NaAuSn (Pnma): theory against experiment

Volume. Calculations give 24.25 Å³/atom with DFT-PBE and 23.33 Å³/atom with DFT-r2SCAN. Experiment gives 22.83 Å³/atom (diffraction).